According to r2SCAN, monoclinic PtPdSe2S2 (space group P2_1/c) has a calculated band gap Eg of 0.52 eV.

At the MACE-MPA-0 (machine-learned potential) level, Au_Ni (site 1 of 2) in tetragonal Ni3Fe (space group I4/mmm) (substitution level 1/24) shows a substitution energy E_sub of 0.80 eV.

According to PBEsol, monoclinic ordered Hf0.5Ti0.5Si2 (space group P2_1/m) has a mean atomic volume of 14.9 Å^3/atom.

According to rev-vdW-DF2, a neutral Mo vacancy in MoB2 (space group P63/mmc) (48-atom cell) has a near-Fermi-level density of states (DOS, window half-width ≈ 0.4 eV) of 0.280 states/eV per atom.

At the PBEsol level, the (010) surface plane of monoclinic Na2CdSnSe4 (space group C2/m) (8.0 Å thick layer) shows a surface formation energy of 0.26 J/m^2.

According to PBE+rVV10L, neutral Va_O (next to 2 Hf and 1 Ti) in monoclinic ordered Hf0.5Ti0.5O2 (space group P2_1/m) (24-atom host supercell, chemical potentials taken from the elemental phases) (remark: doubtful: it includes the strain energy of another functional's geometry) has a ΔEf of 5.63 eV.

According to GLLB-SC, δ-GaSe (space group P63mc) has an electron band mass of 0.14 m_e. As measured, GaSe (phase not stated) has an electron mass of 0.17 m_e (in the basal plane, direct-gap conduction band minimum).

According to HSE06@PBE, a two-dimensional structure of ordered BiBr0.5Cl2.5 has a calculated band gap Eg of 4.23 eV.

According to PBE, the (11-20) surface of Al3P2As (space group P3m1) (3.9 Å film) has a surface formation energy of 0.65 J/m^2.

At the SevenNet-0 (machine-learned potential) level, the (001) surface plane of pyrite-type palladium diselenide (9.4 Å thick layer) shows a surface formation energy of -0.01 J/m^2.

According to PBEsol, neutral Va_Li (site 1 of 5) in monoclinic Li5PCl2 (space group P2/m) (32-atom host supercell, chemical potentials taken from the elemental phases) has a ΔEf of 1.98 eV.

According to SCAN, N_O (site 2 of 2) in orthorhombic ordered Ge0.5Si0.5O2 (space group C222_1) (substitution level 1/16) (remark: doubtful: it includes the strain energy of another functional's geometry) has a substitution energy E_sub of 4.87 eV.

At the r2SCAN+rVV10 level, the (010) surface plane of orthorhombic MoGeSi (space group Fdd2) (8.8 Å thick layer) shows a work function φ of 4.39 eV.

According to HSE06@PBE, GaAlTe2 (space group P3m1) has a calculated band gap Eg of 0.92 eV.

At the PBE level, the (100) surface of TiTaN (space group Cmmm) (3.5 Å film) shows a surface formation energy of 2.22 J/m^2.

At the HSE06@PBE level, the (110) surface of Li2ClBr (space group P4/mmm) (10.7 Å film) shows an ionization energy of 7.80 eV.

At the PBEsol level, Pb_Al (site 3 of 5) in rhombohedral ordered AlP0.4As0.6 (space group R3m) (substitution level 1/15) (remark: doubtful: it relaxed to a cell whose proportions differ from the given one's by over 8%) shows a substitution energy E_sub of 2.22 eV.

At the vdW-DF-C09 level, the (11-20) surface plane of trigonal TiSiC2 (space group P3m1) (6.4 Å thick layer) shows a calculated smallest valence-to-conduction band gap at the same k-point of 0.812 eV.

According to PBEsol, Zn_Ga (site 2 of 2) in monoclinic YScGa4N6 (space group Cm) (12.5% Zn substitution) (remark: doubtful: the moment doesn't fit the electron count, so bands are partly filled on this k-mesh) has a cell spin magnetic moment of 0.882 μ_B and a maximum local spin moment of 0.168 μ_B.

At the HSE06@PBE level, the (001) surface plane of monoclinic GeSi2 (space group C2/m) (H-passivated thin film, t = 3.8 Å) shows a calculated band gap Eg of 2.71 eV.

According to PBE, the (11-20) surface plane of trigonal K2PtSi2 (space group P-3m1) (8.6 Å thick layer) (remark: doubtful: the cells may differ in a second way, such as a distortion that only some of them made, so their differences needn't come from the stated change) has a surface formation energy of 0.17 J/m^2.

At the RPBE level, a sheet of Zr2TiSe6 (remark: doubtful: the cell and its end members may not have kept one structure) shows a mixing enthalpy ΔH_mix with respect to TiSe2 and ZrSe2 in the same 2D structure of 14.63 meV atom⁻¹.

According to LDA, neutral Va_Se (site 3 of 3) in orthorhombic ordered MoSe1.5Te0.5 (space group Pmm2) (24-atom host supercell, chemical potentials taken from the elemental phases) (remark: doubtful: it includes the strain energy of another functional's geometry) has a ΔEf of 3.38 eV.

At the PBEsol level, orthorhombic magnesium silicon diphosphide (space group Pna2_1) shows a calculated band gap Eg of 1.73 eV. Experimentally, MgSiP2 (chalcopyrite, I-42d) has a band gap of 2.34 eV (UV-vis-NIR transmittance).

According to PBEsol, CsCl-type CuPd has a mean atomic volume of 13.1 Å^3/atom. In experiments on CuPd (Pm-3m), the volume is 13.34 Å³/atom (diffraction).

At the PBE level, trigonal ordered W0.5Mo0.5N (space group P3m1) shows a mean atomic volume of 11.9 Å^3/atom.

At the PBE level, MnP-type palladium monosilicide (remark: doubtful: it includes the strain energy of another functional's geometry) shows a formation energy of -0.49 eV/atom. In experiments on it, the formation enthalpy is -57.8 kJ/mol, or -0.3 eV/atom.

At the PBE level, the (110) surface of BSb (space group F-43m) (7.5 Å film) shows an ionization energy of 4.74 eV.

According to r2SCAN, neutral Va_Mg in half-Heusler MgCuSn (24-atom simulation cell) has a near-Fermi-level density of states (DOS, window half-width ≈ 0.4 eV) of 0.375 states/eV per atom.

According to vdW-DF-C09, the (11-20) surface plane of rhombohedral ordered SnSi1.5Ge1.5C (space group R3m) (7.4 Å thick layer) has a near-Fermi-level density of states (DOS, window half-width ≈ 0.2 eV) of 0.296 states/eV per atom.

At the PBE level, neutral La_Nb (site 2 of 2) in monoclinic LaYNb2O8 (space group C2) (24-atom simulation cell) shows a cell spin magnetic moment of 2 μ_B and a maximum local spin moment of 0.446 μ_B.

At the HSE06 level, a sheet of HfTiS6 (remark: doubtful) shows an ionization energy of 6.08 eV.